Task: estimate the PET-OMAD-S (machine-learned potential) result for MgCd<sub>2</sub>S<sub>2</sub>Se in Imm2.
Answer: shear modulus (VRH average) 15.41 GPa, Young's modulus E in the Hill approximation 42.31 GPa, Poisson's ratio (Voigt–Reuss–Hill average) 0.373, v<sub>L</sub> (polycrystal) 4.192 km/s, S-wave velocity of the polycrystalline material 1.888 km/s and elastic Debye temperature θ<sub>D</sub> 216.5 K

Task: estimate the DFT (LDA) result for L10 MnPd in P4/mmm.
Answer: V/N 14 Å³ per atom
In experiments on MnPd (P4/mmm), the volume is 14.84 Å³/atom (diffraction).